DFT results

At the DFT (r2SCAN) level, ZrB12 (space group Fm-3m) shows a shear modulus (isotropic average) of 217 GPa, a tensile modulus (isotropic) of 500 GPa, an isotropic Poisson's ratio of 0.152, an elastic constant C11 of 450 GPa, an elastic constant C12 of 134 GPa and an elastic constant C13 of 134 GPa. Measurements on it find a C11 of 443 GPa (low-temperature measurement) and a C12 of 129 GPa (low-temperature measurement).
According to rVV10, cubic Bi1 Er1 Pd1 (space group F-43m) has a shear modulus (isotropic average) of 34.3 GPa, a tensile modulus (isotropic) of 90.0 GPa, an isotropic Poisson's ratio of 0.312, an elastic constant C11 of 121 GPa, an elastic constant C12 of 59.0 GPa and an elastic constant C13 of 59.0 GPa. As measured, it has a Young's modulus of 110 GPa (half-Heusler, polycrystal, spark plasma sintered, PEM).
According to r2SCAN+rVV10, tetragonal Ce1 In5 Rh1 (space group P4/mmm) has a shear modulus (isotropic average) of 46.4 GPa, a tensile modulus (isotropic) of 116 GPa, an isotropic Poisson's ratio of 0.253, an elastic constant C11 of 146 GPa, an elastic constant C12 of 38.4 GPa and an elastic constant C13 of 50.1 GPa. Experimentally, it has a C11 of 146.7 GPa (tetragonal HoCoGa5 type, single crystal, 300 K, resonant ultrasound spectroscopy), a C12 of 45.8 GPa (tetragonal HoCoGa5 type, single crystal, 300 K, resonant ultrasound spectroscopy) and a C13 of 54 GPa (tetragonal HoCoGa5 type, single crystal, 300 K, resonant ultrasound spectroscopy).
At the r2SCAN+D4 level, LiCrGe2O6 (space group P21/c) shows a shear modulus (isotropic average) of 64.2 GPa, a tensile modulus (isotropic) of 162 GPa, an isotropic Poisson's ratio of 0.261, an elastic constant C11 of 209 GPa, an elastic constant C12 of 87.8 GPa and an elastic constant C13 of 73.1 GPa.
According to r2SCAN+D4, scheelite-type BaMoO4 (space group I41/a) has a shear modulus (isotropic average) of 26.3 GPa, a tensile modulus (isotropic) of 69.5 GPa, an isotropic Poisson's ratio of 0.323, an elastic constant C11 of 100 GPa, an elastic constant C12 of 59.0 GPa and an elastic constant C13 of 46.5 GPa.
At the PBE0 level, defect stannite HgIn2Te4 shows a shear modulus (isotropic average) of 14.5 GPa, a tensile modulus (isotropic) of 36.6 GPa, an isotropic Poisson's ratio of 0.261, an elastic constant C11 of 39.1 GPa, an elastic constant C12 of 24.2 GPa and an elastic constant C13 of 17.2 GPa. In experiments on it, the C11 is 43.1 GPa (defect stannite, single crystal, ultrasonic pulse superposition), the C12 is 25.4 GPa (defect stannite, single crystal, ultrasonic pulse superposition) and the C13 is 21.8 GPa (defect stannite, single crystal, 77 K or room temperature, ultrasonic pulse superposition).
At the DFT (PBEsol) level, alpha-CsCl (space group Pm-3m) shows a shear modulus (isotropic average) of 10.8 GPa, a tensile modulus (isotropic) of 27.2 GPa, an isotropic Poisson's ratio of 0.256, an elastic constant C11 of 37.6 GPa, an elastic constant C12 of 9.0 GPa and an elastic constant C13 of 9.0 GPa. Experimentally, it has a shear modulus of 10 GPa, a Young's modulus of 25 GPa, a Poisson's ratio of 0.27 (cubic, polycrystal, 293 K), a C11 of 36.706 GPa (300 K) and a C12 of 8.82 GPa (CsCl type, single crystal, 298 K).
According to r2SCANh, rhombohedral As1 Se3 Tl3 (space group R3m) has a shear modulus (isotropic average) of 5.56 GPa, a tensile modulus (isotropic) of 15.1 GPa, an isotropic Poisson's ratio of 0.363, an elastic constant C11 of 25.8 GPa, an elastic constant C12 of 14.2 GPa and an elastic constant C13 of 15.4 GPa. As measured, it has a C11 of 33.9 GPa (acoustic velocity).
According to DFT (LDA), zinc blende BP (space group F-43m) has a shear modulus (isotropic average) of 169 GPa, a tensile modulus (isotropic) of 383 GPa, an isotropic Poisson's ratio of 0.136, an elastic constant C11 of 358 GPa, an elastic constant C12 of 84.5 GPa and an elastic constant C13 of 84.5 GPa. When it is measured, the shear modulus is 157 GPa (polycrystal, derived from nanoindentation modulus and X-ray bulk modulus), the Young's modulus is 362 GPa (polycrystal, nanoindentation), the Poisson's ratio is 0.19, the C11 is 315 GPa (zincblende) and the C12 is 100 GPa (zincblende, 298 K, Brillouin scattering).
At the vdW-DF3-opt2 level, reedmergnerite (NaSi3BO8) shows a shear modulus (isotropic average) of 47.6 GPa, a tensile modulus (isotropic) of 118 GPa, an isotropic Poisson's ratio of 0.237, an elastic constant C11 of 214 GPa, an elastic constant C12 of 13.4 GPa and an elastic constant C13 of 49.9 GPa.
At the optB86b-vdW level, skutterudite PrRu4P12 shows a shear modulus (isotropic average) of 102 GPa, a tensile modulus (isotropic) of 255 GPa, an isotropic Poisson's ratio of 0.246, an elastic constant C11 of 304 GPa, an elastic constant C12 of 99.4 GPa and an elastic constant C13 of 99.4 GPa.
At the HSE06+D3 level, calcite-type CoCO3 (remark: D3 may have made this false) shows a shear modulus (isotropic average) of 63.9 GPa, a tensile modulus (isotropic) of 166 GPa, an isotropic Poisson's ratio of 0.297, an elastic constant C11 of 275 GPa, an elastic constant C12 of 114 GPa and an elastic constant C13 of 84.0 GPa.
At the HSE06+D3 level, hexagonal Tl (space group P63/mmc) shows a shear modulus (isotropic average) of 9.04 GPa, a tensile modulus (isotropic) of 25.3 GPa, an isotropic Poisson's ratio of 0.398, an elastic constant C11 of 46.9 GPa, an elastic constant C12 of 37.3 GPa and an elastic constant C13 of 33.8 GPa. In the lab, it shows a shear modulus of 2.67 GPa, a Young's modulus of 7.94 GPa (293 K, annealed), a Poisson's ratio of 0.46 (hcp), a C11 of 40.83 GPa (alpha, hcp, single crystal, 295 K, adiabatic), a C12 of 35.4 GPa (hexagonal, single crystal, 298 K, adiabatic) and a C13 of 29 GPa (single crystal, 300 K).
At the optB88-vdW level, cubic Bi1 Gd1 Pd1 (space group F-43m) shows a shear modulus (isotropic average) of 34.2 GPa, a tensile modulus (isotropic) of 89.5 GPa, an isotropic Poisson's ratio of 0.307, an elastic constant C11 of 123 GPa, an elastic constant C12 of 54.5 GPa and an elastic constant C13 of 54.5 GPa. Measurements on it find a Young's modulus of 102 GPa (half-Heusler, polycrystal, spark plasma sintered, PEM).
According to DFT (LDA), rhombohedral Bi2Se3 (space group R-3m) has a shear modulus (isotropic average) of 26.1 GPa, a tensile modulus (isotropic) of 65.5 GPa, an isotropic Poisson's ratio of 0.253, an elastic constant C11 of 94.2 GPa, an elastic constant C12 of 26.9 GPa and an elastic constant C13 of 29.4 GPa. When Bi2Se3 (R-3m) is measured, the Young's modulus is 110.2 GPa (Se-deficient, Bi-rich, c-axis-oriented film on InP(111), nanoindentation).
At the rev-vdW-DF2 level, Mn3Al2Si3O12 garnet shows a shear modulus (isotropic average) of 84.0 GPa, a tensile modulus (isotropic) of 216 GPa, an isotropic Poisson's ratio of 0.283, an elastic constant C11 of 284 GPa, an elastic constant C12 of 106 GPa and an elastic constant C13 of 106 GPa. In experiments on it, the shear modulus is 96.3 GPa (Brillouin scattering), the Poisson's ratio is 0.274 (garnet, 298 K, Hill average from single-crystal constants, resonance), the C11 is 310 GPa (295 K, Brillouin scattering) and the C12 is 114 GPa (295 K, Brillouin scattering).
According to rVV10, Ta4AlC3 MAX phase has a shear modulus (isotropic average) of 146 GPa, a tensile modulus (isotropic) of 362 GPa, an isotropic Poisson's ratio of 0.239, an elastic constant C11 of 423 GPa, an elastic constant C12 of 146 GPa and an elastic constant C13 of 145 GPa. Experimentally, it has a shear modulus of 132 GPa, a Young's modulus of 324 GPa and a Poisson's ratio of 0.23 (β).
At the r2SCAN+D3 level, AlB2-type TiB2 (space group P6/mmm) shows a shear modulus (isotropic average) of 276 GPa, a tensile modulus (isotropic) of 617 GPa, an isotropic Poisson's ratio of 0.117, an elastic constant C11 of 696 GPa, an elastic constant C12 of 66.6 GPa and an elastic constant C13 of 109 GPa. In experiments on it, the shear modulus is 241 GPa (ceramic, ultrasonic velocity), the Young's modulus is 560 GPa (ceramic, >95% dense), the Poisson's ratio is 0.11 (polycrystal), the C11 is 660 GPa (single crystal, dynamic resonance), the C12 is 48 GPa (single crystal, dynamic resonance) and the C13 is 95.25 GPa (single crystal, 300 K).
According to revPBE, YAG (Y3Al5O12) (space group Ia-3d) has a shear modulus (isotropic average) of 98.9 GPa, a tensile modulus (isotropic) of 246 GPa, an isotropic Poisson's ratio of 0.243, an elastic constant C11 of 285 GPa, an elastic constant C12 of 96.8 GPa and an elastic constant C13 of 96.8 GPa. In the lab, it shows a shear modulus of 113 GPa, a Young's modulus of 282 GPa, a Poisson's ratio of 0.25 (single crystal, 295 K, from measured single-crystal elastic constants), a C11 of 332 GPa (garnet, single crystal) and a C12 of 111 GPa (single crystal).
According to HSEsol, alpha-SnSe (space group Pnma) has a shear modulus (isotropic average) of 22.6 GPa, a tensile modulus (isotropic) of 55.7 GPa, an isotropic Poisson's ratio of 0.234, an elastic constant C11 of 70.6 GPa, an elastic constant C12 of 15.5 GPa and an elastic constant C13 of 17.8 GPa. In the lab, it shows a shear modulus of 9.7 GPa (ultrasonic pulse echo), a Young's modulus of 26.4 GPa (ultrasonic pulse echo) and a Poisson's ratio of 0.22 (α).
At the DFT (PBEsol) level, skutterudite RhAs3 shows a shear modulus (isotropic average) of 78.7 GPa, a tensile modulus (isotropic) of 197 GPa, an isotropic Poisson's ratio of 0.251, an elastic constant C11 of 246 GPa, an elastic constant C12 of 74.3 GPa and an elastic constant C13 of 74.3 GPa.
According to LAK, half-Heusler ZrCoSb (space group F-43m) has a shear modulus (isotropic average) of 82.2 GPa, a tensile modulus (isotropic) of 204 GPa, an isotropic Poisson's ratio of 0.242, an elastic constant C11 of 276 GPa, an elastic constant C12 of 60.0 GPa and an elastic constant C13 of 60.0 GPa. Measurements on it find a Young's modulus of 207 GPa (sound velocities).
According to RPBE, A15 Cr3Si has a shear modulus (isotropic average) of 149 GPa, a tensile modulus (isotropic) of 369 GPa, an isotropic Poisson's ratio of 0.237, an elastic constant C11 of 459 GPa, an elastic constant C12 of 122 GPa and an elastic constant C13 of 122 GPa. Experiment gives it a shear modulus of 137 GPa, a Young's modulus of 351 GPa, a Poisson's ratio of 0.286, a C11 of 415.5 GPa (single crystal, ultrasonic wave speeds) and a C12 of 98.7 GPa.
At the DFT (r2SCAN) level, cyanospinel K2Zn(CN)4 shows a shear modulus (isotropic average) of 4.29 GPa, a tensile modulus (isotropic) of 12.0 GPa, an isotropic Poisson's ratio of 0.394, an elastic constant C11 of 26.7 GPa, an elastic constant C12 of 15.0 GPa and an elastic constant C13 of 15.0 GPa.
At the DFT (PBEsol) level, chalcopyrite AgGaS2 shows a shear modulus (isotropic average) of 21.9 GPa, a tensile modulus (isotropic) of 59.7 GPa, an isotropic Poisson's ratio of 0.363, an elastic constant C11 of 94.0 GPa, an elastic constant C12 of 64.8 GPa and an elastic constant C13 of 62.5 GPa. As measured, it has a shear modulus of 19 GPa, a Young's modulus of 52 GPa, a Poisson's ratio of 0.37, a C11 of 86.5 GPa (chalcopyrite), a C12 of 58.4 GPa (chalcopyrite, Brillouin scattering) and a C13 of 59.2 GPa (chalcopyrite, Brillouin scattering).
According to optB86b-vdW, tetragonal Ba1 Mn2 P2 (space group I4/mmm) has a shear modulus (isotropic average) of 50.5 GPa, a tensile modulus (isotropic) of 128 GPa, an isotropic Poisson's ratio of 0.269, an elastic constant C11 of 151 GPa, an elastic constant C12 of 75.2 GPa and an elastic constant C13 of 66.5 GPa.
At the r2SCAN+D3 level, spinel ZnGa2O4 (space group Fd-3m) shows a shear modulus (isotropic average) of 87.7 GPa, a tensile modulus (isotropic) of 230 GPa, an isotropic Poisson's ratio of 0.310, an elastic constant C11 of 275 GPa, an elastic constant C12 of 165 GPa and an elastic constant C13 of 165 GPa. In the lab, it shows a Young's modulus of 227 GPa (polycrystal).
At the DFT (r2SCAN) level, orthorhombic Cl1 O1 Ti1 (space group Pmmn) shows a shear modulus (isotropic average) of 20.4 GPa, a tensile modulus (isotropic) of 49.5 GPa, an isotropic Poisson's ratio of 0.210, an elastic constant C11 of 79.4 GPa, an elastic constant C12 of 23.7 GPa and an elastic constant C13 of 8.5 GPa.
According to DFT (r2SCAN), akimotoite (MgSiO3) (space group R-3) has a shear modulus (isotropic average) of 134 GPa, a tensile modulus (isotropic) of 333 GPa, an isotropic Poisson's ratio of 0.239, an elastic constant C11 of 465 GPa, an elastic constant C12 of 152 GPa and an elastic constant C13 of 80.8 GPa. In the lab, it shows a shear modulus of 132 GPa (akimotoite), a Poisson's ratio of 0.24 (akimotoite), a C11 of 472 GPa (ilmenite, single crystal), a C12 of 168 GPa (ilmenite structure, 298 K) and a C13 of 70 GPa (ilmenite, single crystal). In the lab, MgSiO3 (phase not stated) shows a Young's modulus of 90 GPa (ceramic).
At the DFT (PBEsol) level, rutile SnO2 (space group P42/mnm) shows a shear modulus (isotropic average) of 88.4 GPa, a tensile modulus (isotropic) of 230 GPa, an isotropic Poisson's ratio of 0.300, an elastic constant C11 of 230 GPa, an elastic constant C12 of 161 GPa and an elastic constant C13 of 143 GPa. As measured, it has a shear modulus of 101.67 GPa (rutile, 298 K, Hill average from single-crystal constants, ultrasonic pulse), a Young's modulus of 262 GPa (single crystal, Voigt-Reuss-Hill average of ultrasonic elastic constants), a Poisson's ratio of 0.29 (single crystal, Voigt-Reuss-Hill average of ultrasonic elastic constants), a C11 of 261.7 GPa (single crystal), a C12 of 177 GPa (single crystal, ultrasonic pulse superposition) and a C13 of 155.5 GPa (single crystal).
At the vdW-DF3-opt2 level, half-Heusler LaPdBi shows a shear modulus (isotropic average) of 33.6 GPa, a tensile modulus (isotropic) of 87.9 GPa, an isotropic Poisson's ratio of 0.307, an elastic constant C11 of 132 GPa, an elastic constant C12 of 47.6 GPa and an elastic constant C13 of 47.6 GPa. Experiment gives it a Young's modulus of 83 GPa (half-Heusler, polycrystal, spark plasma sintered, PEM).
According to r2SCAN+D3, Ca2MgSi2O7 (space group P-421m) has a shear modulus (isotropic average) of 42.7 GPa, a tensile modulus (isotropic) of 112 GPa, an isotropic Poisson's ratio of 0.313, an elastic constant C11 of 163 GPa, an elastic constant C12 of 89.6 GPa and an elastic constant C13 of 56.9 GPa. Experimentally, it has a C11 of 175 GPa (295 K, piezoelectric resonance) and a C13 of 66 GPa (295 K, piezoelectric resonance).